According to r2SCAN, CsVBr₃ (space group P6₃/mmc, no. 194) (remark: not the ground state) has a largest spin moment on one atom of 2.576 μB. In experiments on it, the ordered moment is 1.87 μB (CsNiCl3 type, for V, neutron diffraction).

According to LDA+U, a two-dimensional crystal of Cr₂Se₂Te (two layers, turned 180°, Te over Cr) has a largest spin moment on one atom of 3.262 μB.

At the PBE+rVV10L+U level, a two-dimensional crystal of MnBi₂Te₄ (two layers, turned 180°, Te over Te) shows a largest spin moment on one atom of 4.492 μB.

At the PBE level, C15 HfCo₂ (remark: doubtful) shows a largest spin moment on one atom of 0.845 μB.

According to HSE06, CrNF (space group Cmmm) has a largest spin moment on one atom of 2.736 μB.

At the PBEsol level, Fe₂NiB₃ (space group Cmcm, no. 63) shows a largest spin moment on one atom of 0.739 μB.

At the HSE03 level, a two-dimensional crystal of CoO₂ (cobalt dioxide) (two layers, parallel, O over O) shows a largest spin moment on one atom of 1.140 μB.

At the HSEsol level, WVO₄ (space group Pnc2, no. 30) shows a largest spin moment on one atom of 1.958 μB.

At the optB86b-vdW+U level, KCuMnS₂ (space group I-4m2, no. 119) shows a largest spin moment on one atom of 4.463 μB.

According to PBE, CrFeCN (space group P3m1, no. 156) (2 + 2 superlattice) (remark: doubtful) has a largest spin moment on one atom of 2.081 μB.

At the r2SCAN level, Y2MnNiO6 (space group P-6m2) (1 + 1 superlattice) shows a largest spin moment on one atom of 3.558 μB. When Y2MnNiO6 (P21/c) is measured, the ordered moment is 3.12 μB (for Mn, 10 K, neutron powder diffraction).

According to PW91, KLaRu₂O₆ (space group P4/mmm, no. 123) (remark: doubtful) has a largest spin moment on one atom of 0.138 μB.

At the rSCAN level, TiVCo₄Sn₂ (space group P4/mmm, no. 123) (1 + 1 superlattice) shows a largest spin moment on one atom of 1.201 μB.

According to MS2, Ti₂CoRuPt₂Cu₂ (space group Pmmm, no. 47) (1 + 1 superlattice) has a largest spin moment on one atom of 1.050 μB.

At the HSE03 level, HfZrCr₂C₂N₂ (space group P3m1, no. 156) (1 + 1 superlattice) (remark: not the ground state) shows a largest spin moment on one atom of 2.359 μB.

At the PBEsol level, Pr2TaSbTe2 (space group P-4m2) (1 + 1 superlattice) shows a largest spin moment on one atom of 1.925 μB.